Simulation summary

When Ca3F3N (Pm-3m) is calculated with HSE06, the computed minimum direct band gap is 3.40 eV.
When Cl2CsI (R-3m) is calculated with HSE06, the computed minimum direct band gap is 3.50 eV.
When In6MoO12 (R-3) is calculated with HSE06, the computed minimum direct band gap is 3.72 eV and the computed band gap in the presence of spin-orbit coupling is 3.66 eV.
We ran HSE06 on ZrSnO4 (Cmmm) and found that its computed minimum direct band gap is 3.96 eV, its mass density is 6.10 g cm⁻³ and its formation energy ΔEcp relative to the most competing phases is 35 meV atom⁻¹.
We ran HSE06+D3 on GaAsS3 (Cmc21) and found that its computed minimum direct band gap is 2.14 eV, its mass density is 4.24 g cm⁻³ and its formation energy ΔEcp relative to the most competing phases is 89 meV atom⁻¹.
When Zn2GeSiAs4 (I-4) is calculated with HSE06, the computed minimum direct band gap is 1.52 eV.
When BaIn2Sb4 (Pnma) is calculated with HSE06, the computed minimum direct band gap is 0.65 eV. As measured, it has a band gap of 0.1 eV (approximate).
When CrO3Rb2 (C2/c) is calculated with HSE06, the computed minimum direct band gap is 3.47 eV.
We ran HSE06 on In2S8Zn5 (I-4m2) and found that its computed minimum direct band gap is 2.64 eV. In the lab, In2S8Zn5 (P3m1) shows a band gap of 2.88 eV (powder, diffuse reflectance).
When Cu2ZnSiSe4 (Pmn21) is calculated with r2SCAN+rVV10, the computed minimum direct band gap is 0.95 eV. When it is measured, the smallest direct gap is 2.35 eV (wurtz-stannite, 300 K).
When scheelite-type O4RbRe is calculated with HSE06, the computed minimum direct band gap is 6.00 eV, the computed band gap in the presence of spin-orbit coupling is 5.97 eV, the mass density is 4.73 g cm⁻³ and the formation energy ΔEcp relative to the most competing phases is -204 meV atom⁻¹. In the lab, it shows a density of 4.99 g/cm³ (H0_4).
When rutile (O2Ti) is calculated with HSE06, the computed minimum direct band gap is 3.38 eV. In experiments on O2Ti (P42/mnm), the smallest direct gap is 3.2 eV (rutile).
When In2O5Ti (Pnma) is calculated with HSE06, the computed minimum direct band gap is 3.77 eV, the computed band gap in the presence of spin-orbit coupling is 3.74 eV, the mass density is 6.28 g cm⁻³ and the formation energy ΔEcp relative to the most competing phases is 9 meV atom⁻¹. Measurements on it find a density of 6.25 g/cm³ (measured density).
When Ca3STe2 (C2/c) is calculated with HSE06, the computed minimum direct band gap is 3.04 eV and the computed band gap in the presence of spin-orbit coupling is 2.16 eV.
When calcite-type BGaO3 is calculated with HSE06, the computed minimum direct band gap is 6.24 eV, the mass density is 4.98 g cm⁻³ and the formation energy ΔEcp relative to the most competing phases is -8 meV atom⁻¹.
We ran HSE06 on As4BeCdGe2 (I-4) and found that its computed minimum direct band gap is 1.11 eV and its computed band gap in the presence of spin-orbit coupling is 0.90 eV.